First-principles data

compound & space group & system & theory & volume [Å³ per atom] & experimental value \\
\hline
AcThN2 & R-3m & - & GGA-PBE & 19 & - \\
Dy$_{6}$Ni$_{16}$Si$_{7}$ & Fm-3m & - & r²SCAN & 14 & - \\
lanthanum nitride (LaN) & R3m & - & HSE & 19 & LaN (Fm-3m): volume = 18.62 Å³/atom (diffraction) \\
Mg$_{2}$Ni$_{2}$Si & Immm & - & r²SCAN & 15 & - \\
barium bromate (Ba(BrO$_{3}$)$_{2}$) & C2/c & - & r²SCAN & 18 & volume = 17.99 Å³/atom (diffraction) \\
Sr$_{2}$CoMnO$_{6}$ & Fm-3m & - & r2SCAN+U & 11 & - \\
LiZn2InO4 & I-4 & - & r2SCAN+rVV10 & 12 & - \\
Ni$_{4}$BiSb$_{3}$ & P-6m2 & - & r²SCAN & 18 & - \\
TlCdCl3 & Pnma & - & r2SCAN+rVV10 & 26 & volume = 26.44 Å³/atom (diffraction) \\
IrAs & P63/mmc & - & GGA-PBE & 17 & - \\
Cs$_{3}$B$_{2}$C$_{6}$ & R-3m & - & r2SCAN+rVV10 & 33 & - \\
cadmium bromide (CdBr$_{2}$) & I-42d & - & r2SCAN+rVV10 & 33 & - \\
cubic K$_{2}$Sn$_{2}$O$_{3}$ & - & - & r2SCAN+rVV10 & 20 & K2Sn2O3 (R-3m): volume = 21.28 Å³/atom (diffraction) \\
BaCoRuAs$_{2}$ & I-4m2 & - & r2SCAN+rVV10 & 20 & - \\
LiReO$_{2}$F$_{4}$ & P-42$_{1}$m & - & r2SCAN+rVV10 & 12 & - \\
delta′-dititanium nitride & - & - & r²SCAN & 13 & volume = 12.58 Å³/atom (diffraction) \\
thorium diarsenide (ThAs$_{2}$) & Pnma & - & r2SCAN+rVV10 & 24 & ThAs2 (P4/nmm): volume = 23.86 Å³/atom (diffraction) \\
Cs$_{2}$Zr$_{11}$NbTe$_{8}$ & P4mm & - & r²SCAN & 31 & - \\
Th$_{5}$Sn$_{3}$ & I4/mcm & - & GGA-PBE & 31 & Th5Sn3 (P63/mcm): volume = 30.53 Å³/atom (diffraction) \\
LiMg$_{3}$ & P6$_{3}$/mmc & - & r²SCAN & 22 & - \\
RaNiSi & C2/m & - & r²SCAN & 26 & - \\
Gd$_{2}$C$_{2}$I & C2/m & - & r²SCAN & 21 & - \\
titanium diarsenide (TiAs$_{2}$) & Pnnm & - & r²SCAN & 17 & - \\
Si$_{4}$O$_{7}$(O$_{2}$) & P1 & no spin & r²SCAN & 15 & - \\
KAlSbH & P3m1 & - & r2SCAN+rVV10 & 25 & - \\
Nb$_{2}$Mo$_{3}$O$_{13}$Cl$_{2}$ & Pm & - & r2SCAN+rVV10 & 15 & - \\
inverse perovskite strontium lithium hydride & Pm-3m & - & r²SCAN & 11 & - \\
NbAsS$_{2}$ & R-3m & - & r²SCAN & 22 & - \\
ThZrIr$_{2}$Sb$_{2}$ & P2$_{1}$/m & - & r2SCAN+D4 & 21 & - \\
Sc$_{3}$Cu$_{4}$Si$_{4}$ & Immm & - & r²SCAN & 15 & - \\
Ti$_{5}$Ga$_{2}$C$_{4}$ & R-3m & - & r²SCAN & 12 & - \\
KRhAsF & P4/mmm & - & r²SCAN & 22 & - \\